Computed values

At the LDA level, ordered Na₀.₅Li₀.₅TiO₂ in C2/m, no. 12 (ε_biax = +2% in the (001) plane) shows a density of states within about 0.2 eV of the Fermi level of 0.459 states/eV per atom.
According to PBE, beta-NiAl has a volume of 12.1 Å³/atom. Experiment gives NiAl (Pm-3m) a volume of 11.96 Å³/atom (diffraction).
According to PBEsol, WPtPd in Imm2, no. 44 (ε_biax = -1.2% in the (001) plane) has a longest distance from W to its first shell of neighbours of 2.795 Å and a strain normal to the (001) plane of 0.885 %.
According to PBEsol, GaSb₃SeTe₅ in Imm2, no. 44 (-1% axial strain in the [010] direction) has a volume of 28.5 Å³/atom.
According to MACE-MPA-0 (machine-learned potential), ZnGeN₂ in P6̄m2, no. 187 (remark: doubtful: it includes the strain energy of another functional's geometry) has a formation energy of 0.67 eV/atom.
According to PW91, ordered Zr₀.₄Ti₀.₆N in R3̄m, no. 166 ((0001) plane strained biaxially by +1%, remaining dimensions unchanged) has a density of states within about 0.2 eV of the Fermi level of 0.419 states/eV per atom.
At the MACE-MPA-0 (machine-learned potential) level, Ga3SbN4 in Amm2 shows a formation energy of -0.03 eV/atom.
According to r2SCAN, elpasolite Cs2LiYCl6 in Fm-3m has a computed band gap of 5.47 eV. Experimentally, it has a band gap of 7.5 eV (estimate from optical spectroscopy).
According to SevenNet-l3i5 (machine-learned potential), ordered Ba₀.₅Ca₀.₅ZrO₃ in Pmm2, no. 25 has a lowest optical phonon at the zone centre (negative if imaginary) of -126.5 cm⁻¹.
At the HSE06@PBE level, Ge₂As₂Te₅ in P3̄m1, no. 164 shows a computed band gap of 0.52 eV.
At the PET-OMat-S (machine-learned potential) level, orthorhombic Li₂NiO₂ (remark: without LO-TO splitting) shows a highest zone-center phonon of 616 cm-1.
According to PET-OMat-S (machine-learned potential), Y2Ru3Fe3Si4 in P2/m has a bulk modulus of 155 GPa.
At the PET-MAD-S 1.6 (machine-learned potential) level, BiSb₃Se₂Te₄ in Cm, no. 8 shows a volume of 33.1 Å³/atom.
According to r2SCAN, rock-salt HfC in Fm-3m has a volume of 12.4 Å³/atom.
At the PBE+D3(BJ) level, Zn₂Ga₂Te₅ in P3̄m1, no. 164 shows a lattice constant a of 4.046 Å, a lattice constant c of 15.52 Å, a density of 6.854 g/cm³ and a mean distance to the nearest neighbour of 2.799 Å.
According to PBEsol, alpha-PbO2-type TiO₂ (ε_biax = +0.5% in the (010) plane) has a longest distance from Ti to its first shell of neighbours of 2.082 Å and a strain normal to the (010) plane of -0.508 %.